First-principles data

When rhombohedral Hf$_{2}$Zr$_{2}$NbN$_{5}$ (space group R$\bar{3}$m, no. 166) is calculated with rSCAN, the average volume per atom is 12 Å^3/atom.

When B8 Mn1 Mo1 (space group P2/m, monoclinic) is calculated with PBEsol, the magnetic moment per atom is 0.1 μB per atom.

We ran PBEsol on orthorhombic Ti$_{2}$CdPb (space group Pmmm, no. 47) and found that its enthalpy of formation is 0.0 eV atom⁻¹.

When ZrTiO4 (space group I-4m2) (-3% biaxial strain in the (001) plane) is calculated with rigid-ion Morse (force field) (remark: without LO-TO splitting), the highest optical phonon frequency at Γ is 1051 cm^-1. Experiment gives unstrained ZrTiO4 (alloy, Pbcn) a highest zone-centre phonon of 799 cm⁻¹ (Raman spectroscopy).